Experimentally, Bi3(TeO6)(BO3) (P63) has a volume of 13.97 Å³/atom (293 K, diffraction). With DFT-HSE06, we obtain for Bi3(TeO6)(BO3) (P63) a volume per atom of 14.2 A^3/atom.